Simulation summary

PET-OMat-S (machine-learned potential) gives VMoCo<sub>2</sub>Si<sub>2</sub> (space group #31) a lowest zone-center optical phonon frequency (negative if imaginary) of 142.1 cm-1.
r2SCAN predicts that the neutral Sn vacancy (V<sub>Sn</sub>) in NaSnSb (space group #186) (24-atom supercell, elemental reference states) (remark: doubtful) has a formation energy E<sub>f</sub> of 1.33 eV.
r2SCAN predicts that Ba<sub>2</sub>ZrSnO<sub>6</sub> (space group #225) has an E<sub>f</sub> of -3.10 eV/atom.
BLYP predicts that a (11-20)-oriented L11 NiCu surface (4.9 Å thick film) has a magnetic moment of 0.19 μB per atom.
PBEsol gives Cs4SnPbCl12 (space group P4/mmm) a crystal density of 3.828 g/cm³, an average distance from each atom to its closest neighbor of 2.752 Å, a lattice constant a of 7.328 Å, a length of lattice vector c of 10.36 Å, a mean Pb–neighbor distance (6 nearest neighbors) of 2.537 Å and a mean Sn–neighbor distance (6 nearest neighbors) of 2.449 Å.
PBE gives a (010)-oriented SnSi<sub>2</sub> surface (space group #44) (12.4-Å-thick slab passivated with hydrogen) a valence band maximum below the vacuum level of 4.49 eV.
HSE06@PBE gives PbSnSTe (space group R3m) a calculated minimum direct energy gap of 0.569 eV.
PBE predicts that a (11-20) film of MnSb (about 8 Å thick, with Pt for the outermost Mn) has a density of states within about 0.2 eV of the Fermi energy of 0.613 states/eV per atom, a spin polarisation in the vicinity of the Fermi level of -16.15 % and a maximum spin magnetic moment on a single atom of 2.435 μ_B.
LDA predicts that corundum-type In2O3 (space group R-3c) has a mean atomic volume of 12.6 Å³/atom. When In2O3 (R-3c) is measured, the volume is 12.61 Å³/atom (diffraction).
MACE-MPA-0 (machine-learned potential) gives a (100)-oriented LaSbTe surface (space group #129) (4.4 Å thick film) an E<sub>surf</sub> of 0.48 J m-2.
PBE gives a (110) film of BaCl<sub>2</sub> (~10 Å thick) a valence band maximum below the vacuum level of 6.25 eV.
PBE predicts that a (11-20)-oriented 1T-PdTe<sub>2</sub> surface (10.1 Å thick film) (remark: doubtful: it includes the strain energy of another functional's geometry) has an E<sub>surf</sub> of 0.55 J m-2.
PBEsol predicts that the neutral Ti vacancy (V<sub>Ti</sub>) (site 2 of 2) in ordered Hf<sub>0.25</sub>Ti<sub>0.75</sub>O<sub>2</sub> (space group #21) (36-atom supercell, elemental reference states) (remark: doubtful) has a formation energy E<sub>f</sub> of 15.75 eV.
PBE gives TiFeS<sub>2</sub> (space group #164) a mean atomic volume of 14.5 Å³/atom.
PBEsol gives the (110) surface of rock-salt LaSe (space group Fm-3m) (10.6 Å film) an E<sub>vac</sub> − E<sub>F</sub> of 2.48 eV.
PBE gives a substitutional O impurity at the N site (O<sub>N</sub>) in La<sub>2</sub>NP (space group #166) (biaxially strained by +1% in the (0001) plane ({111} in cubic notation), substituted fraction 1/7) a density of states within about 0.4 eV of the Fermi energy of 0.138 states/eV per atom.
PET-OMat-S (machine-learned potential) predicts that the neutral As vacancy (V<sub>As</sub>) in ordered InSb<sub>0.75</sub>As<sub>0.25</sub> (space group #215) (32-atom supercell, elemental reference states) has a formation energy E<sub>f</sub> of 2.26 eV.
PBEsol predicts that a (100) film of Li<sub>2</sub>VAlO<sub>4</sub> (thickness t ≈ 10 Å (ordered-cell indices)) has a valence band maximum below the vacuum level of 2.50 eV.
PET-OMat-S (machine-learned potential) predicts that a (110)-oriented Li<sub>2</sub>AgAl surface (space group #216) (11.0 Å thick film) has an E<sub>surf</sub> of 0.82 J m-2.
LDA gives the neutral N vacancy (V<sub>N</sub>) (site 3 of 6) in ordered Ga<sub>0.5</sub>Al<sub>0.5</sub>N (space group #8) (24-atom supercell, elemental reference states) (remark: doubtful: it includes the strain energy of another functional's geometry) a formation energy E<sub>f</sub> of 5.59 eV.
PBEsol gives MgSiO3 (space group C2/m) a lattice constant a of 10.69 Å, a b-axis length of 2.800 Å, a length of lattice vector c of 6.336 Å and a β angle of the conventional unit cell of 104.8 deg.
LDA predicts that a sheet of NiGaS<sub>2</sub>Cl<sub>2</sub> has a magnetic moment of 0.00 μB per atom.
r2SCAN predicts that Ag<sub>2</sub>InGaTe<sub>4</sub> (space group #82) has a G<sub>VRH</sub> of 15.78 GPa, an E<sub>VRH</sub> of 42.26 GPa, a formation energy referenced to the I-42d phases of AgInTe<sub>2</sub> and AgGaTe<sub>2</sub> of 1.568 meV atom⁻¹, a VRH Poisson's ratio of 0.339, a longitudinal sound velocity v<sub>l</sub> (polycrystalline) of 3.331 km s⁻¹ and a transverse elastic wave velocity in the polycrystal of 1.644 km s⁻¹.
HSE06@PBE predicts that a (110)-oriented B1 NaBr surface (4.2 Å thick film) has a calculated minimum direct energy gap of 4.999 eV. In the lab, bulk NaBr (Fm-3m) shows a band gap of 7.7 eV (single crystal).
PBEsol gives WC-type VN (space group P-6m2) (remark: doubtful) a density of states within about 0.2 eV of the Fermi energy of 0.156 states/eV per atom.
PBEsol gives a (11-20)-oriented TiTaC<sub>2</sub> surface (space group #166) (9.3 Å thick film) an E<sub>vac</sub> − E<sub>F</sub> of 4.07 eV.
rev-vdW-DF2 predicts that a sheet of VCrO<sub>2</sub>Cl<sub>2</sub> (space group #25) (1L nanosheet) has an E<sub>f</sub> of -1.81 eV/atom.
EAM (force field) gives the (001) surface of Au (space group I4/mmm) (5.7 Å film) an E<sub>surf</sub> of 1.58 J m-2. In experiments on Au (Fm-3m), the mean surface energy is 1.41 J/m² (at melting point, in vacuum, zero creep).
mBJ predicts that a substitutional N impurity at the O site (N<sub>O</sub>) in MgMn<sub>2</sub>O<sub>4</sub> (space group #88) (12.5% N-doped) (remark: not the ground state; doubtful: the cell's symmetry or starting geometry may have kept it from a lower structure) has a maximum spin magnetic moment on a single atom of 3.637 μ_B.
rigid-ion Morse (force field) gives ZrSiO4 (space group P321) a mean atomic volume of 21.3 Å³/atom. Measurements on ZrSiO4 (I41/amd) find a volume of 10.88 Å³/atom (diffraction).
PBEsol gives the (010) surface of LiAg3Pd2H4 (space group Amm2) (6.9 Å film) an E<sub>vac</sub> − E<sub>F</sub> of 4.47 eV.
LDA predicts that the (001) surface of diamond cubic Si (space group Fd-3m) (20.4 Å film, hydrogen-capped) (remark: doubtful: it includes the strain energy of another functional's geometry) has a γ (relative to bulk and molecular H<sub>2</sub>) of 0.343 J m-2.